Simulation summary

ScTiGa (P4/nmm) was studied in r²SCAN, where its optical reflectivity at a wavelength of 589 nm equals 50.00 %, its index of refraction n for 589 nm light equals 2.357, its optical constant k at λ = 589 nm equals 2.754, its index of refraction n for 193 nm light equals 2.092 and its optical constant k at λ = 193 nm equals 2.258.

Within GGA-PBEsol, Hf2GaC (R-3m) is found to have an E_form of -0.80 eV per atom.

Hf2Zr4Pt3Rh3 (Pmmm) (1 + 1 superlattice) was studied in r²SCAN, where its atomic volume equals 18.4 A^3/atom.

ScInSe2 (R3m) was studied in HSE (remark: doubtful: it includes the strain energy of another functional's geometry), where its E_form equals -1.33 eV per atom.

Within GGA-PBEsol, Ga4Se3STe2 (Cm) is found to have an electron effective mass m* of 0.33 m₀.

MoWN2 (P-6m2) (1 + 1 superlattice) was studied in HSE, where its calculated band gap equals 0.00 eV.

Within GGA-PBEsol, TaTiW2 (Pmma) (4 + 4 superlattice) is found to have an E_form of -0.01 eV per atom.

CuCNSe (P63mc) was studied in GGA-PBEsol, where its E_form equals 0.29 eV per atom.

Within r²SCAN+D3(BJ), HfTiSeTe3 (Pm) is found to have an average distance between Hf and its 6 nearest neighbours of 2.818 Å.

Within r²SCAN, Pb2Sn4S4TeSe (Cm) (1 + 1 superlattice) is found to have an electron effective mass m* of 0.33 m₀.

Within r²SCAN, BaCaAg4Ge4 (P4/mmm) (1 + 1 superlattice) is found to have an atomic volume of 21.7 A^3/atom.

PbSeS (P2_12_12) (2 + 2 superlattice) was studied in LDA, where its calculated band gap equals 0.34 eV.

Within r²SCAN+rVV10, YRh (P6_3/mmc) is found to have an E_form of -0.77 eV per atom. Experiment gives YRh (Pm-3m) a formation enthalpy of -152 kJ/mol.

Cu4Ge2Se3S3 (Pmm2) (1 + 1 superlattice) was studied in r²SCAN, where its atomic volume equals 19.9 A^3/atom.

La2SeSF2 (P2_1/m) (2 + 2 superlattice) was studied in GGA-PBEsol, where its mh* (harmonic average over directions) equals 0.599 m₀.

Within HSEsol, dimolybdenum carbide (P-3m1) is found to have a bulk modulus B of 319 GPa. In the lab, Mo2C (Pbcn) shows a bulk modulus of 307 GPa (by high-pressure x-ray diffraction).

SrCaPd4Al2 (P2_1/m) (2 + 2 superlattice) was studied in r²SCAN, where its average distance between Sr and its 14 nearest neighbours equals 3.419 Å and its average distance between Ca and its 14 nearest neighbours equals 3.351 Å.

Cu3AsSe4 (P-43m) was studied in mTASK, where its electronic DOS in a window of about ±0.4 eV centered on the Fermi energy equals 0.383 states/eV per atom.

Cu6TiIn (Pmm2) (1 + 1 superlattice) was studied in r²SCAN, where its electronic DOS in a window of about ±0.4 eV centered on the Fermi energy equals 0.478 states/eV per atom.

Within PET-OMat-S (machine-learned potential), Mg2ZnAs2 (P3m1) is found to have an E_form of -0.46 eV per atom.

MoWV8 (P4/n) (2 + 2 superlattice) was studied in r²SCAN, where its electronic DOS in a window of about ±0.4 eV centered on the Fermi energy equals 1.315 states/eV per atom.

WFe3 (Cmcm) was studied in PET-OMat-S (machine-learned potential), where its Hill-averaged shear modulus GH equals 68.86 GPa, its Young's modulus (Voigt–Reuss–Hill average) equals 184.7 GPa, its highest phonon frequency at q = 0 for the cell used in the calculation equals 271.4 cm⁻¹, its Poisson's ratio νH in the Hill approximation equals 0.341, its aggregate compressional wave velocity VP equals 4.942 km/s and its polycrystalline transverse sound velocity equals 2.425 km/s.

Y2PdPb (P2_1/m) was studied in PET-OMAD-S (machine-learned potential), where its atomic volume equals 24.8 A^3/atom.

Mg2Cd4AlGa (Amm2) (1 + 1 superlattice) was studied in GGA-PBEsol, where its volumetric mass density equals 6.159 g/cm³.

Within vdW-DF, NaSrSb (F-43m) (remark: doubtful: it includes the strain energy of another functional's geometry) is found to have an E_form of -0.91 eV per atom.

MgCdTeSe (P4mm) (2 + 2 superlattice) was studied in HSE (remark: doubtful: it includes the strain energy of another functional's geometry), where its E_form equals -0.80 eV per atom.

Within LMBJ, CaMgPN3 (Cm) (1 + 1 superlattice) is found to have a calculated band gap of 4.51 eV.

Within GGA-PBEsol, Mg2TiNb2In (Cm) (2 + 2 superlattice) is found to have a calculated band gap of 0.00 eV.

CsRb3Pt2Bi2Sb2 (Cm) (2 + 2 superlattice) was studied in GGA-PBEsol (remark: doubtful: it relaxed to a cell whose proportions differ from the given one's by over 8%), where its atomic volume equals 35.3 A^3/atom.

Within MACE-MPA-0 (machine-learned potential), Ag2Zn2InGa (Pm) (remark: doubtful: it relaxed to a cell whose proportions differ from the given one's by over 8%) is found to have a Hill-averaged shear modulus GH of 10.29 GPa, a Young's modulus (Voigt–Reuss–Hill average) of 29.20 GPa, a Poisson's ratio νH in the Hill approximation of 0.419, an aggregate compressional wave velocity VP of 3.047 km/s, a polycrystalline transverse sound velocity of 1.136 km/s and a Debye temperature derived from elastic moduli of 145.3 K.

rock-salt PbSe (Fm-3m) was studied in WC, where its atomic volume equals 28.9 A^3/atom. When it is measured, the volume is 28.67 Å³/atom (298 K, diffraction).

molybdenum disulphide (R-3m) was studied in PBEsol+DMFT, where its max. long-lived d moment (PM state) equals 0.059 μB, its largest instantaneous d-shell magnetic moment equals 1.763 μB and its quasiparticle mass renormalization equals 1.086.